LiCuO (I4/mmm) / r²SCAN / atomic volume 11.2 Å^3/atom [experiment: volume 11.50 Å³/atom (diffraction)]
Ba4As3 (I-43d) / r²SCAN+rVV10 / atomic volume 34.8 Å^3/atom